Computed values

- trigonal Pb₂CdBr₆ (lead cadmium bromide) (P3̄1m): r²SCAN+rVV10 E_f -1.22 eV per atom
- cubic intermetallic PdNi₄Ag (F4̄3m): MS-B86bl (remark: doubtful: a missing or small moment may come from starting with too little spin, or none) density of states within about 0.2 eV of the Fermi energy 1.161 states/eV per atom
- chalcopyrite AgAlSe₂ (I4̄2d): DFT (PBEsol) Debye temperature from elastic constants 221.1 K
- Ru2CoPt4Al (P4/mmm): DFT (PBEsol) (remark: not the ground state) wavenumber of the lowest-lying optical phonon at the Brillouin zone centre (negative if imaginary) 78.66 cm-1
- monoclinic intermetallic Y₄CoIrPd (P2/m): DFT (PBEsol) atomic volume 21.6 Å³ per atom
- Ta3Nb5 (R32): LAK density of states within about 0.2 eV of the Fermi energy 0.934 states/eV per atom
- triclinic AgCdS₄Sb (P1): DFT (PBEsol) E_f -0.14 eV per atom
- orthorhombic Pb₄SSe₂Te (F222): GFN1-xTB (tight binding) atomic volume 26.5 Å³ per atom
- tetragonal intermetallic HfTiNbSn (P4mm): HSE12 atomic volume 19.4 Å³ per atom
- Mg2ZnAs2 (Ibam), -1.5% uniaxial strain along [001]: r2SCAN meta-GGA ΔE vs. the undeformed cell 0.612 meV/atom, σ (uniaxial, tension positive) -0.675 GPa
- tetragonal Tl₂NaLaF₆ (thallium sodium lanthanum fluoride) (I4/m): DFT-LDA calculated bandgap energy 3.79 eV
- B2 NiTi (Pm3̄m): DFT-LDA atomic volume 12.7 Å³ per atom; vs observed: NiTi (P21/m): volume = 13.69 Å³/atom (diffraction)
- tetragonal Fr₂NaLiSe₂ (francium sodium lithium selenide) (P4̄m2), -1.5% uniaxial strain parallel to [100]: PET-MAD-S 1.6 (machine-learned potential) atomic volume 32.7 Å³ per atom
- monoclinic Ba₂Cl₂OS (C2): PBEsol+D3 (remark: doubtful) orientationally averaged effective hole mass (harmonic average) 2.659 m_0
- cubic intermetallic CdMnAu₂ (Fm3̄m): r2SCAN meta-GGA bulk modulus K 113 GPa
- rhombohedral intermetallic Sc₄PdPt₂Ga (R3̄m), -0.75% uniaxial strain parallel to [0001]: HSE06 hybrid DFT calculated bandgap energy 0.00 eV